Task: estimate the SOGGA11 result for Ni3 Pt1 (R-3m).
Answer: volume 12.7 Å³ per atom

Q: What does GGA-PBEsol give for Ag2InBS4 (I-4)?
A: The Debye temperature derived from elastic moduli is 249.3 K.

Task: estimate the rev-vdW-DF2 result for InGeTe2 (R-3m) (+1.5% biaxial strain in the (0001) plane).
Answer: electronic DOS in a window of about ±0.2 eV centered on the Fermi energy 0.476 states/eV per atom, mean carrier speed at the Fermi energy 6.880 10⁵ m/s, strain energy per atom 2.243 meV/atom and avg. in-plane stress (+ = tension) 0.772 GPa

Q: What does PET-OMat-S (machine-learned potential) give for Co1 Nb1 Pt1 Si2 (I-4m2)?
A: The volume is 14.2 Å³ per atom.

Q: What does r²SCAN give for wurtzite magnesium telluride?
A: The unit-cell edge length a is 4.577 Å, the unit-cell parameter c is 7.456 Å, the calculated density is 3.730 g cm⁻³, the mean nearest-neighbor separation is 2.799 Å, the shortest Te–neighbor distance in the first coordination shell is 2.799 Å and the longest Te–X distance (X = first-shell neighbor) is 2.805 Å.
In experiments on it, a = 4.53, c = 7.36 Å (wurtzite (B4)) and the density is 3.85 g/cm³ (wurtzite).

Task: estimate the r²SCAN result for indium antimonide-I.
Answer: volume 35.3 Å³ per atom
In experiments on InSb (F-43m), the volume is 33.85 Å³/atom (diffraction).

Task: estimate the LDA+SOC result for Nb1 Re1 Ta2 (Fm-3m).
Answer: electronic DOS in a window of about ±0.2 eV centered on the Fermi energy 0.729 states/eV per atom and mean carrier speed at the Fermi energy 6.355 10⁵ m/s

Task: estimate the SCAN+rVV10 result for C1 Hf2 N1 Ta1 (R3m).
Answer: electronic DOS in a window of about ±0.2 eV centered on the Fermi energy 0.201 states/eV per atom

Q: What does r2SCAN+D3(BJ)-ATM give for Ag1 Cl6 Na2 Sc1 (R-3)?
A: The volume is 24.0 Å³ per atom.

Task: estimate the HSE result for Al4 C1 O3 S1 (Cmc2_1).
Answer: heat of formation -2.05 eV/atom

Task: estimate the GGA-PBEsol result for In1 O8 W2 Y1 (P-3m1).
Answer: calculated E_gap 3.55 eV

Task: estimate the PET-OMAD-S (machine-learned potential) result for Al3 As1 N1 P1 (P3m1) (+2% uniaxial deformation along [1-100]) (remark: without LO-TO splitting).
Answer: maximum zone-center phonon frequency (no LO-TO splitting) 676 cm⁻¹

Q: What does SevenNet-l3i5 (machine-learned potential) give for magnesium tantalate (MgTa2O6) (C2/m)?
A: The heat of formation is -2.80 eV/atom.

Task: estimate the HSE result for hexagonal iron germanide (P6/mmm) (-1.2% uniaxial deformation along [1-100]).
Answer: volume 15.5 Å³ per atom
In experiments on unstrained FeGe (P213), the volume is 12.89 Å³/atom (diffraction).

Task: estimate the GGA-PBEsol result for Al1 Ga1 N3 Sc1 (I4mm).
Answer: K0 224 GPa

Q: What does HSE give for ScAlN2 (R-3m) (at 2.5 GPa)?
A: The calculated E_gap is 1.84 eV.

Task: estimate the GGA-PBEsol result for Zr2CuAs4 (P-4m2) (-0.75% biaxial strain in the (001) plane).
Answer: electronic DOS in a window of about ±0.2 eV centered on the Fermi energy 0.252 states/eV per atom, strain energy per atom 1.180 meV/atom and avg. in-plane stress (+ = tension) -1.260 GPa

Task: estimate the GGA-PBEsol result for As2 Cu4 Sr1 (R-3m).
Answer: volume 16.4 Å³ per atom
As measured, it has a volume of 17.08 Å³/atom (diffraction).

Q: What does AM05 give for As1 Ca4 P2 Rb1 (P4/mmm)?
A: The heat of formation is -0.83 eV/atom.

Q: What does MACE-MPA-0 (machine-learned potential) give for In1 Ni6 Sb1 (P-6m2)?
A: The polycrystalline transverse sound velocity is 2.585 km/s and the Debye temperature derived from elastic moduli is 367.4 K.

Task: estimate the r²SCAN result for Au1 Ni1 Pd1 Sn2 (P3m1) (biaxially strained by +0.5% in the (10-10) plane).
Answer: unit-cell parameter c 5.522 Å, calculated density 10.82 g cm⁻³, mean nearest-neighbor separation 2.654 Å, shortest Au–neighbor distance in the first coordination shell 2.672 Å, longest Au–X distance (X = first-shell neighbor) 3.288 Å and (10-10) out-of-plane strain -0.679 %

Q: What does BLYP give for Ir1 K1 Se2 (R3m)?
A: The volume is 25.1 Å³ per atom.

Q: What does vdW-DF3-opt2 give for Al8 Ca1 Cd1 O14 (C2)?
A: The volume is 12.5 Å³ per atom.

Q: What does r²SCAN give for Cl2 Fr2 I3 Nb1 Se1 (Cm)?
A: The volume is 40.6 Å³ per atom.